Calculated properties

Calculations on Fe3Al [Fm-3m] with HSE06+D3 yield an average volume per atom of 12 A^3/atom.

Calculations on Ruddlesden-Popper Ba2ZrS4 with r2SCAN-L yield an average volume per atom of 28 A^3/atom.

With vdW-DF-cx, we obtain for K2Ce(PO4)2 [I41/amd] a lattice parameter a of 6.876 Å and a c lattice constant of 17.712 Å. In the lab, K2Ce(PO4)2 (I41/amd) shows a = 7.032, c = 16.68 Å (diffraction).

Calculations on Tl2Cu2SnS4 [Ibam] with r2SCAN yield a ΔHf of -0.4 eV per atom.

Calculations on alpha-Na2B4O7 [P-1] with B3LYP yield a ΔHf of -2.6 eV per atom. Experimentally, it has a formation enthalpy of -3291 kJ/mol (triclinic, 298 K).

With r2SCAN, we obtain for blue bronze K3Mo10O30 a cohesive energy per atom of 5.49 eV per atom.

Calculations on LuNi [Pnma] with r2SCAN yield an average volume per atom of 19 A^3/atom.

Calculations on helvite (Be3Mn4Si3O12S) with r2SCAN yield a m_spin(Mn) of 4.04 Bohr magnetons.

With r2SCANh, we obtain for cubic Rb2TeBr6 a ΔHf of -1.2 eV per atom.

Calculations on EuB6 [Pm-3m] with PBEsol yield a lattice parameter a of 4.126 Å. Measurements on it find a = 4.178 Å (CaB6 type, 300 K).

With r2SCAN+rVV10, we obtain for spinel CoCr2O4 an average volume per atom of 10 A^3/atom. In the lab, it shows a volume of 10.34 Å³/atom (diffraction).

With PBE, we obtain for C15 TmPt2 an average volume per atom of 19 A^3/atom. Measurements on it find a volume of 17.97 Å³/atom (diffraction).

Calculations on C15 HfZn2 [Fd-3m] with HSEsol yield a ΔHf of -0.2 eV per atom.

Calculations on HoN [Fm-3m] with vdW-DF-cx yield a lattice parameter a of 4.832 Å. As measured, it has a = 4.87 Å (powder).

Calculations on FeB-type YPt with optB86b-vdW yield a lattice parameter a of 6.990 Å, a b lattice parameter of 4.500 Å and a c lattice constant of 5.545 Å.

With vdW-DF-cx, we obtain for Na2SrGeS4 [R3c] a calculated band-gap energy of 2.6 eV. In experiments on Na2SrGeS4 (R3c), the band gap is 3.8 eV (powder, optical absorption edge).